DFT results

1. C14H12Cl6Si2 (P-1), +0.5% biaxial strain in the (001) plane: rVV10 calculated Eg (direct) 3.949 eV
2. Cd3HgSe4 (No. 25): HSEsol calculated Eg (direct) 0.942 eV, directionally averaged hole effective mass (harmonic mean) 0.190 m0
3. C2H7N3S2 (No. 2), at 2 gigapascals: DD-r²SCANH calculated Eg (direct) 3.155 eV
4. tetragonal YNbO4, +2% (001) biaxial strain: DFT-LDA calculated Eg (direct) 3.756 eV; vs measured: unstrained YNbO4 (C2/c): band gap = 4.1 eV (powder, absorption edge and luminescence excitation)
5. SnGeBi4Te8 (Cm): HSE06@PBE (remark: doubtful: the k-points may have missed a band edge, or a crossing of bands) calculated Eg (direct) 0.283 eV
6. Ga4SiC4 (P63mc): PBE0 calculated Eg (direct) 3.612 eV
7. In5Ga3S8 (No. 6): HSE06 hybrid DFT calculated Eg (direct) 2.309 eV, directionally averaged hole effective mass (harmonic mean) 0.594 m0
8. SiSe (No. 36): BEEF-vdW calculated Eg (direct) 0.461 eV
9. C3H5N9 (No. 2), +1.5% (001) biaxial strain: HSE06+D3 calculated Eg (direct) 4.805 eV, E(ε) − E(0) 0.280 meV/atom, mean in-plane stress (negative in compression) 0.565 GPa
10. PbZrO3 (No. 11): HSE06 hybrid DFT calculated Eg (direct) 4.121 eV
11. O1-NiO2 (No. 164), [0001] axis strained by +3%, remaining dimensions unchanged: DFT (PBEsol) calculated Eg (direct) 1.260 eV
12. Sn4SO7 (No. 146), sheared by +4.5% between the [0001] and [1-100] axes: DFT (PBEsol) (remark: doubtful: the gap is so narrow that the bands may be crossed or inverted) calculated Eg (direct) 0.359 eV
13. Ge2H4O2SSe (No. 7), at 4 gigapascals: GAM calculated Eg (direct) 2.929 eV
14. PbSi4O9 (C2): HSE06 hybrid DFT calculated Eg (direct) 4.964 eV, arithmetic mean of the Voigt and Reuss shear moduli 80.22 GPa, isotropic Young's modulus in the Voigt–Reuss–Hill (VRH) scheme 203.3 GPa, Poisson's ratio (Voigt–Reuss–Hill average) 0.267, polycrystalline longitudinal sound velocity 7.150 km/s, polycrystalline transverse sound velocity 4.030 km/s
15. orthorhombic BaSi2, at 4 gigapascals: rMS-RPBEl calculated Eg (direct) 0.946 eV; vs measured: BaSi2 (Pnma): smallest direct gap = 1.39 eV (film, 500 nm, 295 K, direct absorption edge from photocurrent spectrum)
16. Rb2AgRhCl6 (No. 225): DFT-LDA calculated Eg (direct) 0.360 eV
17. FeGa3 (No. 136): HLE17 calculated Eg (direct) 0.844 eV
18. chalcopyrite CuGaTe2, uniaxial strain ε = -0.5% along [110]: B1WC calculated Eg (direct) 1.253 eV; vs measured: unstrained CuGaTe2 (I-42d): band gap = 1.2 eV
19. orpiment (As2S3) (P21/c), -3.6% uniaxial strain along [001]: GW (G₀W₀@HSE06) calculated Eg (direct) 3.318 eV; vs measured: unstrained As2S3 (phase not stated): smallest direct gap = 2.8 eV (single crystal, absorption)
20. C2H2N2S2 (No. 61), at 3 gigapascals: HSE06+D3(BJ) (remark: doubtful: the cells may differ in a second way, such as a distortion that only some of them made, so their differences needn't come from the stated change) calculated Eg (direct) 3.735 eV
21. Zn2NF (No. 141): EV93 calculated Eg (direct) 0.823 eV
22. GaInP2 (No. 156): HSE06 hybrid DFT calculated Eg (direct) 1.518 eV; vs measured: Ga0.5In0.5P (alloy, F-43m): band gap = 1.9 eV (298 K, direct, random alloy (disordered Ga/In))
23. BeHg3Te3S (No. 160): HISS+SOC calculated Eg (direct) 1.040 eV
24. ZnS (No. 194): HSE06 hybrid DFT calculated Eg (direct) 2.422 eV; vs measured: ZnS (F-43m): band gap = 3.7 eV (295 K, optical transmission)